First-principles data

When 6H-CdI₂ (#156) is calculated with DFT (LDA), the volume is 34.2 Å³/atom. When CdI2 (R-3m) is measured, the volume is 35.47 Å³/atom (diffraction).
We ran DFT-HSE06 on Y₄NiCu₃ (#123) (using the Sc₄NiCu₃ cell parameters) and found that its calculated band gap is 0.00 eV.
We ran PET-OMat-S (machine-learned potential) on ScCoIr₂B₂ (#66) (remark: without LO-TO splitting) and found that its top optical phonon is 807 cm-1.
When MgYSiGe₂ (#156) is calculated with DFT-PBEsol, the energy of formation is -0.32 eV/atom.
When ordered Mg₀.₇₅Cd₀.₂₅S (#166) is calculated with DFT (LDA) (remark: doubtful: it includes the strain energy of another functional's geometry), the energy of formation is -1.33 eV/atom.
We ran DFT-PBEsol on Rb3K3OSe2 (Fmm2) (on the lattice of Rb3K3OTe2) and found that its lowest optical phonon at the zone centre (negative if imaginary) is -46.94 cm⁻¹.
When Au₃Ag₂ (#12) is calculated with WC, the density of states within about 0.2 eV of the Fermi level is 0.256 states/eV per atom.
When Cu₂VS₄ (#111) is calculated with mBEEF (remark: doubtful: it includes the strain energy of another functional's geometry), the energy of formation is -0.52 eV/atom.
We ran DFT-PBEsol on LiAuH₂ (#166) and found that its shear modulus (Hill average) is 21.86 GPa, its Young's modulus (Hill average) is 56.09 GPa, its elastic constant C11 is 65.78 GPa, its elastic constant C12 is 31.95 GPa, its elastic constant C13 is 22.89 GPa and its elastic constant C33 is 105.4 GPa.
We ran DFT-PBEsol on CsCl-type ScAl and found that its bulk modulus is 82 GPa.
When Pb₂TiNbO₆ (#123) ((001) biaxial strain, ε = +1%) is calculated with HISS, the calculated band gap is 0.00 eV.
When Cd₅MgS₄Te₂ (#156) is calculated with DFT-r2SCAN, the volume is 28.0 Å³/atom.
When Y₃Au₃Ag₃Al₂Ga (#44) is calculated with MS-PBEl, the density of states within about 0.4 eV of the Fermi level is 0.366 states/eV per atom.
When YCu2Al3 (P6/mmm) (+4.5% shear strain between [0001] and [11-20]) is calculated with DFT (LDA), the density of states within about 0.2 eV of the Fermi level is 0.260 states/eV per atom, the energy relative to the unstrained cell is 9.308 meV/atom and the shear stress is 4.197 GPa.
We ran r2SCAN+SOC on Mn₂AuGe (#123) and found that its calculated band gap is 0.00 eV.
When Sr₂Sc₂O₂S₃ (#12) is calculated with DFT-r2SCAN (remark: without LO-TO splitting), the top optical phonon is 683 cm-1.
We ran EAM (force field) on Zr₂Co₂Ag (#71) ((001) biaxial strain, ε = -1.5%) (remark: doubtful: it relaxed to a cell whose proportions differ from the given one's by over 8%; without LO-TO splitting) and found that its top optical phonon is 309 cm-1.
When Sr₂Ag (#58) is calculated with DFT-r2SCAN (remark: without LO-TO splitting), the top optical phonon is 124 cm-1.
When CsRbKSb (#216) is calculated with PET-MAD-S 1.6+D3(BJ) (machine-learned potential) (remark: without LO-TO splitting), the top optical phonon is 109 cm-1.
When Mo₃Rh (#223) (using the Nb₃Rh cell parameters) is calculated with HSE03+SOC, the density of states within about 0.2 eV of the Fermi level is 1.286 states/eV per atom.
We ran DFT-PBEsol on TaNbCu₂Si₄ (#99) and found that its volume is 13.7 Å³/atom.
When scheelite-type ScVO₄ (#88) ((001) biaxial strain, ε = -1.5%) is calculated with DFT-r2SCAN, the static permittivity is 20.3.
We ran DFT-HSE06 on Li₈PoTe₃ (#221) and found that its calculated band gap is 2.87 eV.
When Zn₅S₂SeTe₂ (#8) ((001) biaxial strain, ε = +2%) is calculated with DFT-r2SCAN, the volume is 24.0 Å³/atom.